Computed values

crystal  symmetry  case  theory  remark  result  experiment
ReSTe  F-43m  under +1.5% shear between [001] and [110]  GGA-PBE  -  mean nearest-neighbour distance 2.503 Å; min. Te–1NN distance 2.812 Å; maximum first-shell bond length around tellurium 2.834 Å  -
NiTe2V2O10  P-1  -  PBE+U  -  ΔH_f -1.86 eV atom⁻¹  -
ordered ScIn0.5Ga0.5O3  R3  (0001)-plane biaxial strain: +1.5%  GGA-PBEsol  -  computed band gap E_g 3.11 eV  -
chalcopyrite zinc germanium diarsenide  -  -1% strain applied along the [001] axis  GGA-PBE  without LO-TO splitting  highest optical phonon frequency at Γ 258 cm-1  unstrained ZnGeAs2 (I-42d): highest zone-centre phonon 276 cm⁻¹ (room-temperature micro-Raman)
TaSiCSn  P3m1  -  WC  -  electronic density of states near the Fermi level (within about 0.4 eV) 0.714 states/eV per atom  -
Ce2YScO6  P3m1  under an applied pressure of 6 GPa  GGA-PBE  -  maximum site-projected spin moment 0.816 μ_B  -
ordered Si0.5Ge0.5  R3  -  GGA-PBEsol  -  a-axis lattice constant 6.775 Å; unit cell dimension c 19.39 Å; density 3.905 g/cm³; mean nearest-neighbour distance 2.389 Å; shortest interatomic distance involving Si 2.364 Å  -
LuGaO3  P63/mmc  +1% biaxial strain in the (0001) plane, other dimensions held  TPSS  -  computed band gap E_g 2.60 eV  -